First-principles data

Ni₅Zn [P-62m] was studied in r2SCAN, where its magnetization M equals 0.44 μB/atom.

Co₃Ni₅Ti [Imm2] was studied in r2SCAN (remark: doubtful), where its magnetization M equals 0.74 μB/atom.

Within GLLB-SC, rhombohedral double perovskite Ba₂BiO₆Ta (+3.6% shear strain between [1-100] and [0001]) is found to have an electron effective mass m* of 0.59 m₀.

Within HSE06, LaLu5N6 [C2/m] (remark: doubtful) is found to have a calculated Eg^dir of 1.378 eV.

Within r2SCAN+D3(BJ), carbon dioxide [Pbcn] (at 6 GPa) is found to have a calculated Eg^dir of 7.582 eV.

Within r2SCAN, Hf₃OSi [Cmcm] (at 4.5 GPa) is found to have a V/N of 15.3 Å3/atom.

Within LDA, 1T-PdS2 [P-3m1] is found to have a V/N of 15.9 Å3/atom. Experiment gives PdS2 (Pbca) a volume of 18.99 Å³/atom (diffraction).

Within PBEsol, Sc4Sb2AsP [P-3m1] is found to have a lowest zone-centre optic mode frequency (negative when imaginary) of 79.16 cm⁻¹.

Within r2SCAN, Al₂OSc₄ [I4/mmm] is found to have a V/N of 19.5 Å3/atom.

La₆Se₈Y [Fm-3m] was studied in PET-OMat-S (machine-learned potential), where its aggregate compressional wave velocity VP equals 4.107 km/s, its polycrystalline shear wave velocity equals 2.265 km/s and its elastic-constant Debye temperature TD equals 242.3 K.

Within BEEF-vdW, Sr2SeI2 [R-3m] is found to have an E_form of -2.03 eV per atom.

Within PBEsol, MnPd₉Ta₂ [I4/mmm] (-1.2% uniaxial strain along [100]) (remark: not the ground state) is found to have a V/N of 14.7 Å3/atom.

tetragonal strontium molybdate was studied in HSE06, where its calculated Eg^dir equals 5.231 eV and its mh* (harmonic average over directions) equals 2.381 m₀.

Within r2SCAN, AgAsLiMnTe₄ [I-4] is found to have an electronic density of states near the Fermi level (within about 0.2 eV) of 0.148 states/eV per atom, a spin polarisation near the Fermi level of -22.49 % and a maximum local spin moment of 4.229 Bohr magnetons.

Within PET-OMAD-S (machine-learned potential), Si₂VZr₂ [P4/mbm] is found to have a GH of 80.01 GPa, an aggregate Young's modulus Y (VRH) of 202.5 GPa, a stiffness matrix element C11 of 217.8 GPa, a stiffness matrix element C12 of 123.7 GPa, a stiffness matrix element C13 of 100.0 GPa and a stiffness matrix element C33 of 213.1 GPa.

α-tin monoxide [P4/nmm] was studied in r2SCAN+D3(BJ), where its V/N equals 17.2 Å3/atom. In experiments on it, the volume is 17.46 Å³/atom (diffraction).